{"compound": "Ge3Si", "space_group": "P-4m2", "system": "at 8 GPa", "method": "HSE06 hybrid DFT", "calculated VBM–CBM gap [eV]": 0.9}
{"compound": "CdHgTe₆Zn₄", "space_group": "No. 156", "method": "HSE06 hybrid DFT", "calculated minimum direct band gap [eV]": 1.224}
{"compound": "Lu₂SbTe", "space_group": "No. 12", "method": "GGA-PBEsol", "mean atomic volume [Å³ per atom]": 27}
{"compound": "Cr₂Nb", "space_group": "No. 227", "system": "fixed VCr₂ cell", "method": "r2SCAN meta-GGA", "remark": "without LO-TO splitting", "highest-frequency Γ mode without LO–TO splitting [cm^-1]": 494}
{"compound": "Ca₂F₂GeTe₂", "space_group": "No. 115", "method": "r2SCAN meta-GGA", "mean atomic volume [Å³ per atom]": 23}
{"compound": "GeSiW₂", "space_group": "No. 10", "method": "r2SCAN meta-GGA", "ΔHf [eV atom⁻¹]": 0.4}
{"compound": "AgCdIn₂Pt₂", "space_group": "No. 115", "method": "PET-OMAD-S (machine-learned potential)", "elastic stiffness coefficient c44 [GPa]": 10.17, "Poisson's ratio (Voigt–Reuss–Hill average)": 0.449, "polycrystalline P-wave velocity [km/s]": 3.236, "S-wave velocity of the polycrystalline material [km/s]": 0.982, "elastic-constant Debye temperature TD [K]": 120.9}
{"compound": "O₈Si₂TaY", "space_group": "No. 119", "method": "r2SCAN+D3(BJ)", "remark": "without LO-TO splitting", "highest-frequency Γ mode without LO–TO splitting [cm^-1]": 1078}
{"compound": "O₃Sn₂Zn", "space_group": "No. 12", "method": "optB88-vdW", "remark": "doubtful: it includes the strain energy of another functional's geometry", "ΔHf [eV atom⁻¹]": -1.3}
{"compound": "KRhSe2", "space_group": "R3m", "method": "PET-OMat-S (machine-learned potential)", "mean atomic volume [Å³ per atom]": 24}
{"compound": "SrCd3C4N8", "space_group": "R-3m", "method": "DD-r2SCANH", "calculated VBM–CBM gap [eV]": 4.4}
{"compound": "Bi₂KRbSr₂", "space_group": "No. 99", "method": "r2SCAN meta-GGA", "highest zone-center phonon frequency of the computed cell [cm^-1]": 146.3, "alloy formation enthalpy from the P4/nmm parent compounds RbSrBi and KSrBi [meV atom⁻¹]": 1.213}
{"compound": "Ru2Ni3Ag", "space_group": "P4/mmm", "method": "HSE12s", "remark": "without LO-TO splitting", "highest-frequency Γ mode without LO–TO splitting [cm^-1]": 260}
{"compound": "CuGaO₄Si", "space_group": "No. 74", "method": "HSE06 hybrid DFT", "calculated minimum direct band gap [eV]": 1.036}
{"compound": "ZnWO4", "space_group": "P2/c", "system": "-1% uniaxial strain along [010]", "method": "r2SCAN+SOC", "mean atomic volume [Å³ per atom]": 11, "experiment": "unstrained ZnWO4 (P2/c): volume = 11.07 Å³/atom (293 K, diffraction)"}
{"compound": "GaO₃Sn", "space_group": "No. 162", "method": "HSE06 hybrid DFT", "calculated VBM–CBM gap [eV]": 2.5}